{"formula": "Ni3S4", "sg": "Fd-3m", "experiment": "volume = 16.05 Å³/atom (diffraction)", "xc": "optB86b-vdW", "mean atomic volume [Å³/atom]": 14.8}